{"compound": "CsBr2", "space_group": "C2/m", "system": "on the lattice of FrBr2", "method": "HSE06", "lowest optical-branch frequency at the BZ center (negative for an imaginary mode) [cm-1]": 16.02}
{"compound": "monoclinic GaAl3N2P2", "space_group": "Pm", "system": "+4.5% [001] uniaxial strain, lateral dimensions fixed", "method": "GW (G₀W₀@HSE06)", "calculated energy gap [eV]": 1.78}
{"compound": "tetragonal germanium(IV) sulfide", "space_group": "P42/nmc", "method": "PET-MAD-S 1.6+D3(BJ) (machine-learned potential)", "cell volume per atom [A^3/atom]": 22.4, "lab value": "GeS2 (I-42d): volume 22.88 Å³/atom (diffraction)"}
{"compound": "monoclinic Sn2Ge2SSe3", "space_group": "Pm", "system": "biaxially strained by +3% in the (001) plane", "method": "HSE06", "calculated E_g (direct) [eV]": 1.595}